Simulation summary

At the bond-order (force field) level, zinc-blende CdTe (F-43m) (-1% uniaxial strain along [111]) (remark: without LO-TO splitting) shows a highest zone-center phonon of 186 cm-1. In the lab, unstrained CdTe (F-43m) shows a highest zone-centre phonon of 141 cm⁻¹ (Raman scattering). According to PBE0, LiBiV4O12 (#2) (7.5 GPa) has a computed band gap of 3.09 eV. At the SevenNet-0 (machine-learned potential) level, RuPdPt2Ge4 (#6) shows a formation energy of -0.47 eV/atom. At the DFT-PBEsol level, SrPbRu2O6 (#38) ((001)-plane biaxial strain: +2.4%, cell clamped out of plane) shows a mean distance to the nearest neighbour of 2.114 Å, a shortest distance from Ru to its first shell of neighbours of 1.961 Å and a longest distance from Ru to its first shell of neighbours of 2.067 Å. At the MACE-MPA-0 (machine-learned potential) level, Re3Mn3In2C2 (#115) (-3% isotropic strain within the (001) plane) (remark: not the ground state) shows a volume of 13.0 Å³/atom. According to DFT (LDA), HfSnO4 (#65) (+1% isotropic strain within the (001) plane) has an energy relative to the unstrained cell of 2.640 meV/atom and a mean in-plane stress, positive in tension of 3.517 GPa. At the DFT-HSE06 level, a sheet of Cu2ReBr6 shows a magnetic moment of 0.33 μB/atom. According to MACE-MPA-0 (machine-learned potential), CaF2-type NiSi2 has a formation energy of -0.35 eV/atom. Measurements on NiSi2 (Fm-3m) find a formation enthalpy of -87 kJ/mol. According to TPSS, body-centered cubic Au (remark: doubtful) has a density of states within about 0.2 eV of the Fermi level of 0.283 states/eV per atom. At the PW91 level, CaBe2As2 (P-3m1) (remark: doubtful: it includes the strain energy of another functional's geometry) shows a formation energy of -0.64 eV/atom. At the PBEsol+D3(BJ) level, Cs2CuBiF6 (Fm-3m) shows a volume of 17.6 Å³/atom. According to PET-OMat-S (machine-learned potential), InGaNSb (#160) has a lowest optical phonon at the zone centre (negative if imaginary) of 56.93 cm⁻¹. At the DFT-PBEsol level, Ta3Ru2 (#123) (1.5 GPa) shows a computed band gap of 0.00 eV. According to DFT-PBEsol, GaP (#166) ((11-20)-plane biaxial strain: +1%, cell clamped out of plane) (remark: doubtful) has an electron effective mass of 0.25 m_e. Experimentally, GaP (F-43m) has an electron mass of 0.25 m_e (n-type, cyclotron mass, B along [100], pulsed-field cyclotron resonance). At the DFT-PBEsol level, Fe5B2Si (I4/mcm) shows a magnetic moment of 0.97 μB/atom. When it is measured, the saturation moment per atom is 1.133 μB (tetragonal Cr5B3 type, ceramic, 5 K, SQUID magnetometry). At the GW (G₀W₀@PBE) level, MgS (Fm-3m) (on the lattice of MgSe) shows a computed band gap of 3.72 eV. At the HSE03 level, pyrochlore Lu2Ti2O7 (#227) shows a computed band gap of 3.96 eV. At the PBE+D3(BJ) level, W2SSe3 (P3m1) (-0.75% biaxial strain in the (0001) plane) (remark: without LO-TO splitting) shows a highest zone-center phonon of 415 cm-1. According to DFT-PBE, an isolated sheet of ZrSeTe (remark: doubtful) has an ionization potential of 5.55 eV. According to DFT-PBE, InGa2P2As (#44) has a formation energy of -0.32 eV/atom. At the HSE06@PBE level, an isolated sheet of ordered GeSe0.5Te0.5 shows a computed smallest direct gap of 0.990 eV. At the B3LYP level, high cristobalite (SiO2) (under uniaxial strain of -2.4% in the [001] direction) shows a computed smallest direct gap of 7.297 eV. Measurements on unstrained SiO2 (P42/mnm) find an optical gap of 8.75 eV (single crystal, 290 K, optical absorption threshold). At the SevenNet-l3i5 (machine-learned potential) level, HfZr3Ti2N6 (P-3m1) shows an elastic constant C44 of 151.0 GPa, a Poisson's ratio (Hill average) of 0.288, a longitudinal speed of sound in a polycrystal of 7.365 km/s, a transverse speed of sound in a polycrystal of 4.017 km/s and an elastic Debye temperature of 594.3 K. According to PET-MAD-S 1.6+D3(BJ) (machine-learned potential), trigonal Se (#154) (+1.6% isotropic strain within the (0001) plane) (remark: doubtful: it relaxed to a cell whose proportions differ from the given one's by over 8%; without LO-TO splitting) has a highest zone-center phonon of 224 cm-1. Measurements on unstrained Se (chain-structured selenium, P3121) find a highest zone-centre phonon of 236 cm⁻¹ (powder, Raman spectroscopy). At the PET-OMAD-S (machine-learned potential) level, Ga2AlAs3 (Imm2) shows a volume of 22.8 Å³/atom. According to DFT-PBE, ordered Mg0.4Zn0.6Se (#160) has a computed smallest direct gap of 1.459 eV. At the DFT-PBE level, AlPO4 (#82) shows a hole mass (harmonic mean over directions) of 3.936 m_e. At the AM05 level, Pd (Fm-3m) shows a volume of 14.5 Å³/atom. In experiments on it, the volume is 14.71 Å³/atom (diffraction). According to DFT (LDA), AlNbCo6 (P4/mmm) (remark: doubtful) has a formation energy of -0.27 eV/atom. According to DFT-PBEsol, CoIr2 (#164) has a magnetic moment of 0.52 μB/atom. According to SCAN, Hf3Ti4N7 (#166) (16 GPa) has a volume of 9.8 Å³/atom. According to DFT-PBEsol, Ba3ZrTi2O9 (P4mm) (+1% biaxial strain in the (001) plane) has an energy relative to the unstrained cell of 2.182 meV/atom and a mean in-plane stress, positive in tension of 2.800 GPa.